Within PBEsol, La2Cu2O5 [Cm] is found to have a length of lattice vector a of 7.573 Å, a b-axis length of 16.11 Å and a lattice parameter c of 5.296 Å.

VRh7 [Fm-3m] was studied in r2SCAN, where its length of lattice vector a equals 7.575 Å.

MnCoGe [Cmcm] was studied in r2SCAN, where its length of lattice vector a equals 4.067 Å, its b-axis length equals 7.045 Å, its lattice parameter c equals 5.332 Å, its volumetric mass density equals 8.108 g/cc, its average nearest-neighbor distance ⟨d$_{NN}$⟩ equals 2.454 Å and its Mn–neighbour distance averaged over the 14 closest atoms equals 2.695 Å.

A Hg atom occupying a Cu lattice site in AgCu$_{2}$PS$_{4}$ [I$\bar{4}$2m] (1 in 8) was studied in r2SCAN, where its length of lattice vector a equals 5.544 Å, its lattice parameter c equals 9.965 Å, its avg. dopant–NN distance (4 neighbors) equals 2.660 Å and its relative change in mean atomic volume equals 3.904 %.

Within r2SCAN, a Cd atom occupying a Pt lattice site in cooperite (platinous sulfide) (1 in 16) is found to have a length of lattice vector a of 3.515 Å, a lattice parameter c of 6.150 Å, an avg. dopant–NN distance (4 neighbors) of 2.558 Å and a relative change in mean atomic volume of 1.732 %.

When As2Se3 (C2/m) is measured, a = 13.37, b = 3.73, c = 9.31 Å (powder, diffraction, on the paper's own axes). Within r2SCAN+rVV10, As2Se3 [C2/m] is found to have a length of lattice vector a of 13.68 Å, a b-axis length of 3.734 Å and a lattice parameter c of 9.487 Å.

Bi substituting for Sb (site 3 of 3) in Y2ZnSb4 [P-4m2] (1 in 16) was studied in r2SCAN, where its length of lattice vector a equals 4.292 Å, its lattice parameter c equals 10.08 Å, its avg. dopant–NN distance (2 neighbors) equals 2.728 Å and its relative change in mean atomic volume equals 0.463 %.

Within r2SCAN, an As atom occupying a Te lattice site in antiperovskite Na$_{3}$TeH (1 in 8) is found to have a length of lattice vector a of 4.705 Å, an avg. dopant–NN distance (12 neighbors) of 3.291 Å and a relative change in mean atomic volume of -1.089 %.